CeGa2 (P6/mmm): theory against experiment

Lattice constant a. Experiment gives 4.32 Å (AlB2 type), 4.3 Å (AlB2 type) and 4.31 Å (C32). Calculations give 4.222 Å with PBEsol.

Band gap. In the lab it is 0 eV (AlB2 type, a metal, no gap). Calculations give 0.00 eV with PBE, 0.00 eV with BLYP+SOC, 0.00 eV with PBEsol, 0.00 eV with r2SCAN, 0.00 eV with HSE06, 0.00 eV with vdW-DF2, 0.00 eV with LDA, 0.00 eV with rSCAN and 0.00 eV with OFR2.

Formation energy. Measurements give -213.3 kJ/mol, or -0.7369 eV/atom (formation enthalpy, high-temperature direct synthesis calorimetry). Calculations give -0.576 eV/atom with PBEsol, -0.584 eV/atom with PET-OMat-S (machine-learned potential), -0.722 eV/atom with r2SCAN, -0.602 eV/atom with SevenNet-0 (machine-learned potential) and -0.588 eV/atom with PBE.